Calculated properties

- monoclinic Ba1 Nb1 O8 P2 [C2/m, No. 12]: DFT-r2SCAN (remark: without LO-TO splitting) highest-frequency Γ mode without LO–TO splitting 1182 cm-1
- rhombohedral Cd4 Mg1 S2 Se3 [R3m, No. 160], uniaxially strained by -1.5% along [0001]: DFT-PBEsol (remark: without LO-TO splitting) highest-frequency Γ mode without LO–TO splitting 313 cm-1
- SrNiZnGa [R3m]: DFT-PBEsol (remark: without LO-TO splitting) highest-frequency Γ mode without LO–TO splitting 236 cm-1
- tetragonal Ga1 V1 Zn2 [P4/mmm, No. 123]: vdW-DF2 (remark: without LO-TO splitting) highest-frequency Γ mode without LO–TO splitting 220 cm-1
- Ba2SeH2 [P-3m1], at 4 GPa: DFT-r2SCAN (remark: without LO-TO splitting) highest-frequency Γ mode without LO–TO splitting 829 cm-1
- cubic Fe2 In1 Nb1 [Fm-3m, No. 225], +2% isotropic strain within the (110) plane: DFT-r2SCAN (remark: without LO-TO splitting) highest-frequency Γ mode without LO–TO splitting 261 cm-1
- tetragonal Ag1 Cu1 In2 Te4 [I-4, No. 82], under an applied pressure of 2 GPa: PET-OMat-S+D3(BJ) (machine-learned potential) (remark: without LO-TO splitting) highest-frequency Γ mode without LO–TO splitting 188 cm-1
- orthorhombic Ge1 Si1 W1 [Cmmm, No. 65]: DFT-HSE06 (remark: without LO-TO splitting) highest-frequency Γ mode without LO–TO splitting 414 cm-1
- tetragonal Hg1 S5 Zn4 [I-4, No. 82], +0.8% isotropic strain within the (001) plane: DFT-r2SCAN (remark: without LO-TO splitting) highest-frequency Γ mode without LO–TO splitting 323 cm-1
- Hf2WIn [P4/mmm]: HISS (remark: without LO-TO splitting) highest-frequency Γ mode without LO–TO splitting 182 cm-1
- cubic Ir7 Ru1 [Fm-3m, No. 225]: DFT-r2SCAN (remark: without LO-TO splitting) highest-frequency Γ mode without LO–TO splitting 202 cm-1
- rhombohedral MgIn2O4 (magnesium indate) [R3m, No. 160]: DFT-PBEsol (remark: without LO-TO splitting) highest-frequency Γ mode without LO–TO splitting 630 cm-1
- tetragonal Al4 As2 In1 N3 [I-4m2, No. 119]: PET-OMAD-S (machine-learned potential) (remark: without LO-TO splitting) highest-frequency Γ mode without LO–TO splitting 615 cm-1
- PtAu4 [I4/m], +0.75% biaxial strain in the (100) plane: EAM (force field) (remark: without LO-TO splitting) highest-frequency Γ mode without LO–TO splitting 128 cm-1
- TaWS2Se2 [P3m1]: optB88-vdW (remark: without LO-TO splitting) highest-frequency Γ mode without LO–TO splitting 392 cm-1
- NaLi2AsBr6 [R-3]: DFT-r2SCAN (remark: without LO-TO splitting) highest-frequency Γ mode without LO–TO splitting 287 cm-1
- tetragonal Ba1 In3 Zn1 [I4mm, No. 107]: DFT-r2SCAN (remark: without LO-TO splitting) highest-frequency Γ mode without LO–TO splitting 167 cm-1
- rhombohedral GeSe (germanium(II) selenide) [R-3m, No. 166], applied [1-100]–[11-20] shear of +1.2%: r2SCAN+rVV10 (remark: without LO-TO splitting) highest-frequency Γ mode without LO–TO splitting 258 cm-1 [lab value: unstrained GeSe (gamma, hexagonal layered, P63mc): highest zone-centre phonon = 269 cm⁻¹ (Raman spectroscopy)]
- monoclinic Al2 As4 Ba2 Mg1 [C2/m, No. 12]: DFT-r2SCAN (remark: without LO-TO splitting) highest-frequency Γ mode without LO–TO splitting 388 cm-1
- tetragonal Nb1 Pd4 [I4/m, No. 87], -1.5% isotropic strain within the (001) plane: PET-OMat-S (machine-learned potential) (remark: without LO-TO splitting) highest-frequency Γ mode without LO–TO splitting 195 cm-1
- TiNbGe [P-62m]: DFT-PBEsol (remark: without LO-TO splitting) highest-frequency Γ mode without LO–TO splitting 346 cm-1
- cubic Cl6 Li1 Rb2 Tl1 [Fm-3m, No. 225], lattice fixed to that of Cs2LiTlCl6: DFT-PBEsol (remark: without LO-TO splitting) highest-frequency Γ mode without LO–TO splitting 263 cm-1
- hexagonal Cu1 Se2 W1 [P6_3mc, No. 186]: DFT-PBEsol (remark: without LO-TO splitting) highest-frequency Γ mode without LO–TO splitting 279 cm-1
- cubic Cu1 Ir2 Ta1 [Fm-3m, No. 225]: PET-OMat-S (machine-learned potential) (remark: without LO-TO splitting) highest-frequency Γ mode without LO–TO splitting 186 cm-1